FeCu2Al4 [R3m], R3m order with 50% unlike pairs by DFT (r2SCAN) → V/N 14 Å3/atom
monoclinic LuBiSi2O7 [C2] by DFT (r2SCAN) → V/N 13 Å3/atom
tetragonal Hf2FePtSb2 [I-42d], (001) plane strained biaxially by -2.4% by MACE-MPA-0 (machine-learned potential) → V/N 20 Å3/atom
MgV2O4 [I41/amd], at 10 GPa by SevenNet-0 (machine-learned potential) (remark: doubtful) → V/N 11 Å3/atom; vs expt.: MgV2O4 (Fd-3m) at ambient pressure: volume = 10.66 Å³/atom (diffraction)
TiMoTaC3 [C2/m] by PET-OMat-S (machine-learned potential) → V/N 11 Å3/atom
rhombohedral Cu2In2SnSb [R3m] by hybrid DFT (HSE06) → V/N 22 Å3/atom
monoclinic Zr4HfWN6 [C2/m] by PET-OMat-S (machine-learned potential) → V/N 14 Å3/atom
monoclinic CH7N7O4 [Pc], (001) plane strained biaxially by -3% by r²SCAN+D4 → V/N 9 Å3/atom; vs expt.: unstrained CH7N7O4 (Pc): volume = 9.59 Å³/atom (293 K, diffraction)
3R graphite (carbon), at p = 2 GPa by rev-vdW-DF2 → V/N 8 Å3/atom; vs expt.: C (R-3m) at ambient pressure: volume = 8.74 Å³/atom (diffraction)
trigonal SrCa2Te3 [P-3m1] by DFT (r2SCAN) → V/N 34 Å3/atom
tetragonal Zr8Cr [I4/mmm] by MACE-MPA-0 (machine-learned potential) → V/N 22 Å3/atom
cubic Sc4C3 [I-43d], (110) plane strained biaxially by -0.8% by r²SCAN-L → V/N 13 Å3/atom
monoclinic C12H16CdN2S8 [C2/m] by rVV10 → V/N 14 Å3/atom
rhombohedral AgSn2Sb [R-3m], (0001) plane strained biaxially by -1.5% by MACE-MPA-0 (machine-learned potential) → V/N 27 Å3/atom
LuCoGaO4 [Cm], at 12 GPa by hybrid DFT (HSE06) → V/N 11 Å3/atom
Na2Zn2BiAs [P-4m2] by MS1 → V/N 24 Å3/atom